Calculated properties

* Na$_{3}$H$_{2}$At (I4/mmm), -2% (001) biaxial strain: HSE06 calculated band gap 4.34 eV
* C54 TiSi2 (Fddd), +2.4% uniaxial strain along [100]: LDA calculated band gap 0.00 eV [experiment: unstrained TiSi2 (Fddd): band gap = 0 eV (a metal, no gap)]
* LiCd$_{2}$AlSe$_{4}$ (I$\bar{4}$), under 4 GPa: DD-r2SCANH calculated band gap 3.49 eV
* Cd2Mg3S2Te3 (R3m), +1% biaxial strain in the (0001) plane: PBEsol calculated band gap 0.68 eV
* Mg$_{6}$SiO$_{8}$ (Fm$\bar{3}$m): r2SCAN calculated band gap 5.86 eV
* tristrontium diarsenide (P$\bar{3}$m1): WC calculated band gap 0.95 eV
* zinc-blende magnesium selenide (F$\bar{4}$3m), +1.6% equibiaxial strain in (001), other strain components zero: SOGGA11 (remark: doubtful: the cells may be in different spin or electronic states, so their differences needn't come from the stated change) calculated band gap 3.44 eV [experiment: unstrained MgSe (zinc blende, F-43m): band gap = 4.05 eV (300 K)]
* Hf$_{2}$MoPd (Fm$\bar{3}$m): sX-LDA calculated band gap 0.00 eV
* FeGa$_{2}$Si (P6$_{3}$/mmc), fixed FeAl$_{2}$Si cell: WC calculated band gap 0.00 eV
* MoRuAg (I4mm): HSE06 calculated band gap 0.00 eV
* WO3 (P4/nmm), -3.6% biaxial strain in the (100) plane, other dimensions held: PBEsol calculated band gap 0.59 eV [experiment: unstrained WO3 (P21/c): band gap = 2.6 eV]
* AlGaTe$_{2}$ (P4/mmm): AM05 calculated band gap 0.00 eV